formula	space group	system	theory	result	experiment
wurtzite ZnTe	-	(11-20) in-plane biaxial strain of +3%	DFT-HSE06	length of lattice vector a 4.414 angstrom; lattice constant c 7.346 angstrom; D_calc 5.301 g cm⁻³; average nearest-neighbour interatomic distance 2.681 angstrom; minimum first-shell coordination distance d_min of Zn 2.681 angstrom; maximum first-shell Zn–neighbour separation r_max 2.726 angstrom	unstrained ZnTe (cubic, F-43m): density = 5.636 g/cm³ (single crystal, 298 K); unstrained ZnTe (hexagonal high-temperature form, P63mc): a = 4.31, c = 7.09 Å (high-temperature form, above 430 C)
Sn3SiGe4	No. 8	-	DFT-r2SCAN	length of lattice vector a 14.14 angstrom; unit-cell parameter b 4.221 angstrom; lattice constant c 7.347 angstrom; D_calc 5.189 g cm⁻³; average nearest-neighbour interatomic distance 2.531 angstrom; conventional unit cell angle β 99.91 °	-
Al2BAs3	No. 119	(001) in-plane biaxial strain of +1.5%	DFT-r2SCAN	length of lattice vector a 3.833 angstrom; lattice constant c 16.41 angstrom; D_calc 3.990 g cm⁻³; average nearest-neighbour interatomic distance 2.322 angstrom; minimum first-shell coordination distance d_min of As 2.226 angstrom; maximum first-shell As–neighbour separation r_max 2.430 angstrom	-
CaMgSb (calcium magnesium antimonide)	No. 139	-	DFT-r2SCAN	length of lattice vector a 4.458 angstrom; lattice constant c 16.12 angstrom; D_calc 3.858 g cm⁻³; average nearest-neighbour interatomic distance 3.123 angstrom	-
RuAsP	No. 31	(001) in-plane biaxial strain of +1%	DFT-r2SCAN	length of lattice vector a 2.977 angstrom; unit-cell parameter b 5.336 angstrom; lattice constant c 6.027 angstrom; D_calc 7.181 g cm⁻³; average nearest-neighbour interatomic distance 2.359 angstrom; minimum first-shell coordination distance d_min of Ru 2.348 angstrom	unstrained RuAsP (loellingite, Pnnm): density = 7.41 g/cm³ (298 K)
NbAs2	C2/m	+0.5% biaxial strain in the (001) plane	DFT-r2SCAN	length of lattice vector a 9.420 angstrom; unit-cell parameter b 3.435 angstrom; lattice constant c 7.835 angstrom; D_calc 7.323 g cm⁻³; average nearest-neighbour interatomic distance 2.616 angstrom; minimum first-shell coordination distance d_min of As 2.453 angstrom	NbAs2 (C2/m): a = 9.356, b = 3.382, c = 7.797 Å (powder XRD, on the paper's own axes); unstrained NbAs2 (monoclinic, C2/m): density = 7.41 g/cm³
Ti-Ru compound Ti3Ru	No. 71	-	DFT-r2SCAN	length of lattice vector a 3.100 angstrom; unit-cell parameter b 4.484 angstrom; lattice constant c 9.023 angstrom; D_calc 6.480 g cm⁻³; average nearest-neighbour interatomic distance 2.613 angstrom; minimum first-shell coordination distance d_min of Ti 2.575 angstrom	-
HfCoZn	Cmcm	+1.5% uniaxial strain along [100]	DFT-r2SCAN	length of lattice vector a 4.043 angstrom; unit-cell parameter b 8.816 angstrom; lattice constant c 5.007 angstrom; D_calc 11.27 g cm⁻³; average nearest-neighbour interatomic distance 2.562 angstrom; minimum first-shell coordination distance d_min of Zn 2.504 angstrom	-
CuHg2BS4	No. 82	-	DFT-r2SCAN	length of lattice vector a 5.499 angstrom; lattice constant c 10.19 angstrom; D_calc 6.506 g cm⁻³; average nearest-neighbour interatomic distance 2.147 angstrom	-
RbY2TlSe4 (rubidium yttrium thallium selenide)	No. 187	-	DFT-r2SCAN	length of lattice vector a 4.190 angstrom; lattice constant c 15.73 angstrom; D_calc 5.439 g cm⁻³; average nearest-neighbour interatomic distance 3.009 angstrom	-
Sr2Au4ZnAgAl4	C2/m	at 2 GPa	DFT-r2SCAN	length of lattice vector a 16.61 angstrom; unit-cell parameter b 4.376 angstrom; lattice constant c 7.576 angstrom; D_calc 8.425 g cm⁻³; average nearest-neighbour interatomic distance 2.708 angstrom; minimum first-shell coordination distance d_min of Al 2.521 angstrom	-
Li2O (lithium oxide)	No. 136	(110) in-plane biaxial strain of -3.6%	DFT-r2SCAN	length of lattice vector a 4.222 angstrom; lattice constant c 2.950 angstrom; D_calc 1.889 g cm⁻³; average nearest-neighbour interatomic distance 1.838 angstrom; minimum first-shell coordination distance d_min of O 1.815 angstrom; maximum first-shell O–neighbour separation r_max 1.903 angstrom	unstrained Li2O (Fm-3m): density = 2.013 g/cm³ (given as specific gravity)
AuIn3As2Te2	No. 115	under 4 GPa pressure	DFT-r2SCAN	length of lattice vector a 4.327 angstrom; lattice constant c 12.38 angstrom; D_calc 6.779 g cm⁻³; average nearest-neighbour interatomic distance 2.629 angstrom; minimum first-shell coordination distance d_min of In 2.604 angstrom; maximum first-shell In–neighbour separation r_max 2.765 angstrom	-
rhombohedral BiAlO3	-	-	DFT-r2SCAN	length of lattice vector a 5.369 angstrom; lattice constant c 13.33 angstrom; D_calc 8.504 g cm⁻³; average nearest-neighbour interatomic distance 1.961 angstrom; mean Al–neighbor distance (6 nearest neighbors) 1.924 angstrom	a = 5.375, c = 13.391 Å (powder), density = 8.201 g/cm³ (perovskite, from unit-cell volume)
CuV2O6	P-1	+0.5% uniaxial strain along [001]	DFT-HSE06	length of lattice vector a 3.593 angstrom; unit-cell parameter b 5.063 angstrom; lattice constant c 6.828 angstrom; D_calc 3.660 g cm⁻³; average nearest-neighbour interatomic distance 1.719 angstrom; minimum first-shell coordination distance d_min of V 1.629 angstrom	CuV2O6 (P-1): a = 3.543 Å (diffraction, on the paper's own axes)
Fe-Ir compound FeIr3	No. 123	(110) in-plane biaxial strain of +3.6%	DFT-PBEsol	length of lattice vector a 3.807 angstrom; lattice constant c 3.898 angstrom; D_calc 18.62 g cm⁻³; average nearest-neighbour interatomic distance 2.621 angstrom; minimum first-shell coordination distance d_min of Fe 2.621 angstrom; maximum first-shell Fe–neighbour separation r_max 2.761 angstrom	unstrained FeIr3 (chengdeite, Pm-3m): density = 19.3 g/cm³ (X-ray density)
SnNb2O6 (tin niobium oxide)	No. 15	(001) in-plane biaxial strain of -3%	DFT-r2SCAN	length of lattice vector a 16.65 angstrom; unit-cell parameter b 4.744 angstrom; lattice constant c 5.726 angstrom; D_calc 5.881 g cm⁻³; average nearest-neighbour interatomic distance 1.898 angstrom; minimum first-shell coordination distance d_min of Sn 2.134 angstrom	SnNb2O6 (C2/c): a = 17.12 Å (film, 20 nm, X-ray diffraction, on the paper's own axes)
Ga2NSb	Pmc21	+2.4% uniaxial strain along [100]	DFT-r2SCAN	length of lattice vector a 3.783 angstrom; unit-cell parameter b 6.556 angstrom; lattice constant c 6.102 angstrom; D_calc 6.040 g cm⁻³; average nearest-neighbour interatomic distance 2.169 angstrom; minimum first-shell coordination distance d_min of Sb 2.604 angstrom	-
HfSn3SSe7	No. 156	(0001) in-plane biaxial strain of -1.2%	r²SCAN+D3(BJ)	length of lattice vector a 3.740 angstrom; lattice constant c 24.97 angstrom; D_calc 6.144 g cm⁻³; average nearest-neighbour interatomic distance 2.667 angstrom; minimum first-shell coordination distance d_min of Hf 2.665 angstrom; maximum first-shell Hf–neighbour separation r_max 2.666 angstrom	-
KBr3 (potassium bromide)	No. 166	-	DFT-HSE06	length of lattice vector a 5.347 angstrom; lattice constant c 23.35 angstrom; D_calc 2.403 g cm⁻³; average nearest-neighbour interatomic distance 2.745 angstrom; mean shortest distance from Br to any other atom 2.536 angstrom	-
Hf-Zr-Sn compound Hf3ZrSn2	No. 115	(001) in-plane biaxial strain of -1%	DFT-r2SCAN	length of lattice vector a 4.103 angstrom; lattice constant c 7.913 angstrom; D_calc 10.77 g cm⁻³; average nearest-neighbour interatomic distance 2.911 angstrom; minimum first-shell coordination distance d_min of Zr 2.901 angstrom; maximum first-shell Zr–neighbour separation r_max 3.015 angstrom	-
RbAlO2	I-42d	-	DFT-r2SCAN	length of lattice vector a 5.603 angstrom; lattice constant c 7.878 angstrom; D_calc 3.879 g cm⁻³; average nearest-neighbour interatomic distance 2.057 angstrom; mean Rb–neighbor distance (4 nearest neighbors) 2.959 angstrom	-
La2Se2Po	C2/m	-	DFT-PBEsol	length of lattice vector a 8.430 angstrom; unit-cell parameter b 4.867 angstrom; lattice constant c 7.875 angstrom; D_calc 6.627 g cm⁻³; average nearest-neighbour interatomic distance 3.030 angstrom; mean Se–neighbor distance (4 nearest neighbors) 2.935 angstrom	-
V2CSn	R-3m	-	DFT-r2SCAN	length of lattice vector a 3.110 angstrom; lattice constant c 19.65 angstrom; D_calc 7.037 g cm⁻³; average nearest-neighbour interatomic distance 2.259 angstrom	-